First-principles data

Crystal & Space group & Case & Functional & Remark & Result & measured \\
\hline
Ca2ScC3 & Immm & - & MACE-MPA-0 (machine-learned potential) & - & enthalpy of formation 0.16 eV per atom & - \\
Se4 Sn1 Te4 W3 & Pmm2 & - & r2SCAN+rVV10 & - & lowest optical phonon frequency at Γ (imaginary shown as negative) 19.99 cm^-1 & - \\
Hf1 Hg1 I6 & R-3 & - & LDA & - & theoretical lowest direct band-gap energy E$_{dir}$ 0.980 eV & - \\
Pb1 S1 Se1 Sn1 & R3m & 1.5 GPa & HSE06 & - & theoretical band gap 0.21 eV & - \\
Au1 Sc1 Te3 & Cmc2$_1$ & - & r2SCAN+D3(BJ) & - & lowest optical phonon frequency at Γ (imaginary shown as negative) 28.86 cm^-1 & - \\
Sc3HfZn4 & P4/mmm & - & WC & - & atomic volume 17.8 Å^3/atom & - \\
Al1 Mg2 Nb1 O6 & R3 & - & HISS & - & theoretical band gap 6.32 eV & - \\
SiO2 & C2 & +1.5% uniaxial strain along [100], other dimensions held & PBEsol & without LO-TO splitting & highest phonon wavenumber at q = 0 (without LO–TO splitting) 1165 cm^-1 & unstrained SiO2 (rutile (stishovite), P42/mnm): highest zone-centre phonon 967 cm⁻¹ (Raman scattering) \\
Cl2 Ga1 I1 & P-1 & 0.5 GPa & HSE06+D3 & - & unit-cell edge length a 6.667 Å; unit-cell parameter b 6.762 Å; lattice constant c 7.338 Å; density 3.450 g cm⁻³; nearest-neighbor distance averaged over all atoms 2.253 Å; shortest center-to-vertex distance in the Ga coordination polyhedron 2.128 Å & - \\
Al2 B3 N5 & I-4m2 & - & HSEsol & - & theoretical band gap 3.65 eV & - \\
Mn1 Nb1 Ta1 & Imma & - & WC & - & net magnetic moment μ 0.29 μB/atom & - \\
Ge1 Si1 Ta1 & Fdd2 & - & GAM & doubtful: it relaxed to a cell whose proportions differ from the given one's by over 8% & enthalpy of formation -0.64 eV per atom & - \\
Al1 Ga2 P3 & P6$_3$mc & - & r2SCAN & - & theoretical band gap 1.74 eV & - \\
La1 Sc1 & P-6m2 & - & MN15-L & - & electronic density of states near the Fermi level (within about 0.2 eV) 1.945 states/eV per atom; mean Fermi speed 2.281 10⁵ m/s & - \\
Au1 Cu2 Ge1 La4 & Pmm2 & - & HSE06 & - & enthalpy of formation -0.52 eV per atom & - \\
Ga1 Rh7 & Fm-3m & - & PBEsol & - & Poisson's ratio (Hill) 0.275; longitudinal wave speed c$_L$ in a polycrystal 6.206 km/s; transverse elastic wave velocity in the polycrystal 3.457 km/s; Θ$_D$ (elastic) 481.2 K & - \\
Al6 As5 P1 & P-4m2 & - & r2SCAN & - & electron effective mass m* 0.31 mₑ & - \\
Ga2 Hf1 Mo5 & P-4m2 & - & PET-OMat-S (machine-learned potential) & - & lowest optical phonon frequency at Γ (imaginary shown as negative) 110.8 cm^-1 & - \\
Al4 In1 P1 Sb4 & R3m & keeping the GaAl$_4$PSb$_4$ lattice & PBEsol & without LO-TO splitting & highest phonon wavenumber at q = 0 (without LO–TO splitting) 430 cm^-1 & - \\
inverse perovskite Ca$_3$SnO & - & - & PBEsol & - & lowest optical phonon frequency at Γ (imaginary shown as negative) 115.2 cm^-1 & - \\
Ca1 Cd1 Ga3 & F222 & - & HISS & - & theoretical band gap 0.00 eV & - \\
Mg1 S1 Se1 Zn1 & Pmm2 & - & evGW0@r2SCAN & - & theoretical lowest direct band-gap energy E$_{dir}$ 3.826 eV & - \\
Be1 Cd3 Se2 Te2 & Cmm2 & - & PET-OMat-S (machine-learned potential) & without LO-TO splitting & highest phonon wavenumber at q = 0 (without LO–TO splitting) 404 cm^-1 & - \\
Ti2CuAl3 & Pm & - & PBEsol & doubtful: it relaxed to a cell whose proportions differ from the given one's by over 8% & atomic volume 15.2 Å^3/atom & - \\